Computed values

orthorhombic O8 Ti3 Zr1 (C222), -2.4% uniaxial strain parallel to [001] by GFN1-xTB (tight binding) -> calculated minimum direct band gap 1.733 eV
HfNCl (R-3m), +0.8% biaxial strain in the (0001) plane by PBE+D3(BJ) -> static ε_r 11.1
trigonal B3 Ga3 N5 Sb1 (P3m1) by r²SCAN (remark: doubtful) -> density of electronic states g(E) within roughly 0.4 eV on either side of the Fermi level 0.218 states/eV per atom
tetragonal Ge1 O2 Zn1 (P4mm) by LDA -> effective mass of electrons 1.05 m_e
hexagonal Hf1 N2 W1 (P-6m2) by GGA-PBEsol -> elastic Debye temperature θ_D 501.3 K
cubic S2 Ta1 (Pa-3) by LDA -> cell volume per atom 17.7 Å³ per atom [experimental value: S2 Ta1 (Fmm2): volume 35.06 Å³/atom (diffraction)]
orthorhombic Ge5 Pb3 (C222) by LDA -> calculated E_g 0.00 eV
trigonal S4 Se2 Sn3 (P3m1) by PBE+D3(BJ) -> effective mass of electrons 0.34 m_e
monoclinic Ni3 Pd1 Si4 (Pm), +3% biaxial strain parallel to (001) by LDA -> density of electronic states g(E) within roughly 0.2 eV on either side of the Fermi level 0.254 states/eV per atom, energy relative to the unstrained structure 17.98 meV/atom, avg. in-plane stress (+ = tension) 7.618 GPa
PtNi3Si4 (Pmc21), +2% uniaxial strain along [100] by SevenNet-l3i5 (machine-learned potential) -> energy relative to the unstrained structure 1.306 meV/atom, uniaxial stress (tension positive) 1.669 GPa
orthorhombic Co1 Fe1 (Cmmm) by GGA-PBE -> magnetic moment per atom 2.14 μB per atom [experimental value: Co1 Fe1 (Pm-3m): saturation moment per atom 2.5 μB (0 K)]
hexagonal N5 Nb4 V1 (P-6m2), +2% biaxial strain parallel to (0001) by revTPSS -> calculated E_g 0.00 eV
PtNiSTe (R3m) by PET-OMat-S (machine-learned potential) (remark: doubtful: it includes the strain energy of another functional's geometry) -> formation energy from the elements -0.13 eV/atom
WMo3 (C2/m), -1% biaxial strain in the (010) plane by r²SCAN -> density of electronic states g(E) within roughly 0.2 eV on either side of the Fermi level 0.519 states/eV per atom, energy relative to the unstrained structure 5.066 meV/atom, avg. in-plane stress (+ = tension) -5.009 GPa
tetragonal Ru2 Ta1 Ti1 (P4/mmm) by SCAN -> density of electronic states g(E) within roughly 0.2 eV on either side of the Fermi level 0.725 states/eV per atom, mean magnitude of the group velocity on the Fermi surface 3.200 10⁵ m/s
S4 Sn1 Zr1, two-dimensional crystal by HSE -> calculated minimum direct band gap 1.819 eV